Computed values

rVV10 run on Sn2Cd2STe2Se [Pm] finished: V/N = 29.0 Å^3/atom
HSE12 run on InHgBi2P2 [Pm] finished: V/N = 25.6 Å^3/atom
SevenNet-l3i5 (machine-learned potential) run on Pb2Sn2MgTe5 (lead tin magnesium telluride) [R3m] finished: V/N = 32.8 Å^3/atom
BEEF-vdW run on Mg-Rh-Cu-Sn compound MgRhCuSn [F-43m] finished: V/N = 16.5 Å^3/atom
r2SCAN run on RbInSbH [P3m1] finished: V/N = 29.9 Å^3/atom
r2SCAN run on BaLaCuO4 (barium lanthanum copper oxide) [I4mm], +3% biaxial strain in the (001) plane finished: V/N = 14.4 Å^3/atom
r2SCAN run on K3VO4 [I-42m] finished: V/N = 20.1 Å^3/atom [experimental value: volume = 17.82 Å³/atom (diffraction)]
r2SCAN+D4 run on silver thiophosphate (Ag3PS4) [Pmn2_1], -0.5% biaxial strain in the (100) plane finished: V/N = 20.9 Å^3/atom [experimental value: unstrained Ag3PS4 (Pmn21): volume = 21.32 Å³/atom (diffraction)]
HSE06 run on Cu2CdSiS2TeSe [P1] finished: V/N = 22.3 Å^3/atom
BEEF-vdW run on Mg2Cd2STe3 [Cm], -3.6% biaxial strain in the (001) plane finished: V/N = 31.8 Å^3/atom
r2SCAN-L run on NaIF6 [R-3] finished: V/N = 15.3 Å^3/atom
BEEF-vdW run on ScPt2Pd [P4/mmm] finished: V/N = 16.3 Å^3/atom
PET-OMat-S (machine-learned potential) run on LiCuTe [F-43m] finished: V/N = 20.3 Å^3/atom
r2SCAN run on TaMoAs2 (tantalum molybdenum arsenide) [Imm2], -2% biaxial strain in the (100) plane finished: V/N = 16.4 Å^3/atom
PET-MAD-S 1.6 (machine-learned potential) run on RbKSe6At2 [R3] finished: V/N = 46.2 Å^3/atom
HSE12s run on CdMgSe2 (cadmium magnesium selenide) [Pmc2_1] finished: V/N = 27.6 Å^3/atom
HSE06 run on Mg-Cu-La compound MgCuLa [P-62m] finished: V/N = 25.4 Å^3/atom
PET-MAD-S 1.6 (machine-learned potential) run on Rb2PdF5 (rubidium palladium fluoride) [P4/mmm] finished: V/N = 19.1 Å^3/atom
r2SCAN run on Pt-Ag-Ga compound Pt2AgGa [P4/mmm] finished: V/N = 15.4 Å^3/atom
PBEsol run on Hf4CN3 [Cmmm] finished: V/N = 11.6 Å^3/atom
r2SCAN+SOC run on La3Y3MgIn2Al3 [Imm2] finished: V/N = 27.2 Å^3/atom
revPBE0 run on Sr3SiO [Imma] finished: V/N = 26.0 Å^3/atom [experimental value: Sr3SiO (Pnma): volume = 25.54 Å³/atom (diffraction)]
SCAN+rVV10 run on Rb2K3LiO2Te [Pmm2] finished: V/N = 29.9 Å^3/atom
PBEsol run on potassium hydrosulfide (KHS) [R3m] finished: V/N = 22.3 Å^3/atom
PET-MAD-S 1.6 (machine-learned potential) run on BaAs3 (barium arsenide) [C2/m] finished: V/N = 28.0 Å^3/atom
PET-MAD-S 1.6 (machine-learned potential) run on Ba2LaZrO6 [C2/m], at 12 GPa finished: V/N = 15.2 Å^3/atom
mBEEF run on Mg-Cd compound Mg2Cd [C2/c] finished: V/N = 21.2 Å^3/atom
LDA run on InAl3P4 (indium aluminum phosphide) [P3m1] finished: V/N = 21.2 Å^3/atom
BLYP run on Mg-Pd-Ni-In compound MgPdNiIn [F-43m] finished: V/N = 16.9 Å^3/atom
rev-vdW-DF2 run on YScAu2Ge2 (yttrium scandium gold germanide) [P3m1], +1.6% biaxial strain in the (0001) plane finished: V/N = 20.1 Å^3/atom
HSE06+D3(BJ) run on Y3AlHf2N4 (yttrium aluminum hafnium nitride) [Cm] finished: V/N = 14.9 Å^3/atom
r2SCAN run on Ge2Nb4GaSiSb4 [I-42m] finished: V/N = 18.9 Å^3/atom